Formula & Space group & System & Theory & Remark & Result & experiment \\
\hline
CsKSe6At2 & R3 & - & r2SCAN meta-GGA & - & formation energy -0.44 eV atom⁻¹ & - \\
ordered Hf₀.₂₅Ti₀.₇₅N & Pmm2 & - & HSE06 hybrid DFT & doubtful: it includes the strain energy of another functional's geometry & formation energy -1.70 eV atom⁻¹ & - \\
GaAlN2 & I-42d & - & r2SCAN meta-GGA & - & unit-cell parameter a 4.434 Å; cell length c 8.877 Å; density 4.747 g/cm3; avg. NN distance rNN 1.904 Å & - \\
In₂CdF₄ & I4/mmm & - & DFT-LDA & - & theoretical minimum direct energy gap 1.343 eV & - \\
Rh₂AgSn & Fm3̄m & - & DFT-LDA & - & mean atomic volume 15.2 Å³ per atom & - \\
CaHg₂Cd₂S₅ & Imm2 & - & DFT (PBEsol) & - & transverse acoustic velocity vT in polycrystalline form 1.269 km/s; elastic Debye temperature θD 145.0 K & - \\
NaBrF2 & P63/mmc & - & r2SCAN meta-GGA & - & unit-cell parameter a 3.765 Å; cell length c 11.78 Å; density 3.235 g/cm3; avg. NN distance rNN 2.088 Å & - \\
ordered AlP₀.₇₅As₀.₂₅ & P4̄m2 & biaxially strained by -1% in the (001) plane & HSE06 hybrid DFT & - & lowest q = 0 optical phonon frequency ν_opt (minus sign if imaginary) 100.0 1/cm & - \\
ordered Hg₀.₄Zn₀.₆S & R3m & - & r2SCAN meta-GGA & - & mean atomic volume 22.0 Å³ per atom & - \\
TeS & P1 & -2% biaxial strain in the (001) plane & DFT (PBEsol) & - & E_strain 1.899 meV per atom; average in-plane normal stress (+ tensile, − compressive) -0.643 GPa & - \\
WPt₂Ni & I4/mmm & - & EAM (force field) & - & stiffness matrix element C11 221.9 GPa; stiffness matrix element C12 222.8 GPa; stiffness matrix element C13 206.2 GPa; stiffness matrix element C33 296.0 GPa; stiffness matrix element C44 78.40 GPa & - \\
LaScAg₂F₈ & I4/mmm & - & r2SCAN meta-GGA & doubtful: the cell and its end members may not have kept one structure & ΔE_mix vs. P4/mmm LaAgF₄ and P4/mmm ScAgF₄ 14.03 meV per atom & - \\
Mn₂FeZn & F4̄3m & - & PET-OMat-S (machine-learned potential) & - & formation energy 0.13 eV atom⁻¹ & - \\
CuIn₃P₂Se₂ & P4̄m2 & - & OFR2 & - & theoretical band-gap energy 0.00 eV & - \\
Ra₂ZrSnO₆ & Fm3̄m & - & HSE06+BSE & - & refractive index n at 589 nm with electron-hole interaction 2.193 & - \\
Mg₂CoPtSb₂ & P4̄m2 & - & HISS & doubtful & ΔE_mix vs. F4̄3m MgCoSb and F4̄3m MgPtSb -10.55 meV per atom & - \\
Y3PdCu2 & P4/mmm & - & r2SCAN+D3(BJ)+SOC & - & mean atomic volume 20.6 Å³ per atom & - \\
dilithium oxide & P4₂/mnm & initial space group P42/mnm & RPA@r2SCAN & doubtful: it includes the strain energy of another functional's geometry & energy difference ΔE with respect to the Fm3̄m phase 71.18 meV per atom & - \\
RuNi₂Si₃ & P4/mmm & fixed RuNi₂Ga₃ cell & AM05 & - & density of states N(E) averaged over approximately EF ± 0.2 eV 0.310 states/eV per atom & - \\
VPt₂ & Cmcm & - & r2SCAN meta-GGA & without LO-TO splitting & highest-frequency Γ mode without LO–TO splitting 216 1/cm & - \\
Ni₂CuGa₃ & P3̄m1 & fixed Ni₂CuAl₃ cell & mBEEF & - & density of states N(E) averaged over approximately EF ± 0.2 eV 0.276 states/eV per atom & - \\
MgRh₂Si & P4/mmm & - & HSE06 hybrid DFT & doubtful: it includes the strain energy of another functional's geometry & formation energy -0.97 eV atom⁻¹ & - \\
Fr2CaCl4 & I4/mmm & - & PET-MAD-S 1.6 (machine-learned potential) & - & mean atomic volume 37.4 Å³ per atom & - \\
NbRuMo₄ & Cmm2 & - & r2SCAN meta-GGA & - & mean atomic volume 15.7 Å³ per atom & - \\
CaCd₂ZnSe₄ & R3m & external pressure of 1 GPa & r2SCAN meta-GGA & - & theoretical minimum direct energy gap 1.352 eV & - \\
PtAs & P-3m1 & - & DFT-LDA & - & density of states N(E) averaged over approximately EF ± 0.2 eV 0.370 states/eV per atom; average band velocity magnitude at EF 8.862 10⁵ m/s & - \\
KN3 & R-3m & - & PBEsol+D3(BJ) & - & mean atomic volume 19.2 Å³ per atom & KN3 (I4/mcm): volume 16.62 Å³/atom (diffraction) \\
Ba₂CuNiO₄ & C2/m & - & SCAN0 & - & largest atomic spin magnetic moment 0.685 Bohr magnetons & - \\
Ag₂HgSnS₂Se₂ & Fmm2 & - & optB88-vdW & - & mean atomic volume 27.5 Å³ per atom & - \\
Bi4Te4SeS & P2/m & - & r2SCAN+D3(BJ) & - & theoretical band-gap energy 0.58 eV & - \\
ZrSn₂S₅Se & P3m1 & biaxially strained by -0.8% in the (0001) plane & SCAN+rVV10 & - & mean atomic volume 23.2 Å³ per atom & - \\
ZrPtO₄ & I4₁md & - & DFT-LDA & - & theoretical band-gap energy 0.96 eV & - \\